Computed values

ZnMgSe₂ (R3̄m, No. 166) (-1% biaxial strain parallel to (0001)) was studied in HSEsol, where its calculated electronic band gap equals 1.11 eV.

In experiments on unstrained ZnS (cubic, F-43m), the electron mass is 0.34 m_e. zinc-blende ZnS (-1.5% biaxial strain parallel to (001)) was studied in optB88-vdW, where its average electron effective mass equals 0.17 m_e.

Measurements on InAg3 (alloy, P63/mmc) at ambient pressure find a Young's modulus of 82.3 GPa (303 K, nanoindentation). Within DFT-PBEsol, alpha′-InAg₃ (at a pressure of 5 GPa) is found to have a mean magnitude of the group velocity on the Fermi surface of 12.59 10⁵ m/s, a G_Hill of 33.54 GPa, a modulus of elasticity (Hill average) of 92.79 GPa, an elastic stiffness coefficient c11 of 151.9 GPa, an elastic stiffness coefficient c12 of 122.4 GPa and an elastic stiffness coefficient c44 of 57.56 GPa.

Within PBEsol on HSE06 bands+SOC, GaBP₂ (P4̄m2, No. 115) (remark: doubtful) is found to have a one-third of the trace of the electron mobility tensor at 300 K of 1174 cm2/V·s, an electron mobility (⊥ c, 300 K) of 879.2 cm2/V·s, a 300 K electron mobility averaged within the strain plane of 879.2 cm2/V·s, an out-of-plane (c-axis) hole mobility at 300 K of 725.9 cm2/V·s and a hole mobility perpendicular to the strained plane at 300 K of 725.9 cm2/V·s.

Within revTPSS, L12 zirconium trialuminide is found to have a density of states within about 0.2 eV of the Fermi energy of 0.439 states/eV per atom and a mean magnitude of the group velocity on the Fermi surface of 7.510 10⁵ m/s.

yttrium hexaboride (Pm3̄m, No. 221) (+4.5% biaxial strain parallel to (001)) was studied in PET-MAD-S 1.6 (machine-learned potential), where its volume equals 10.4 Å³ per atom.

rock-salt KCl (Fm-3m) was studied in PBE+D3(BJ), where its hole eff. mass (directional harmonic avg.) equals 1.635 m_e.

Experimentally, SnO2 (P42/mnm) at ambient pressure has a volume of 11.91 Å³/atom (diffraction). Within rev-vdW-DF2, rutile SnO2 (P42/mnm) (at 4 GPa) is found to have a volume of 12.4 Å³ per atom.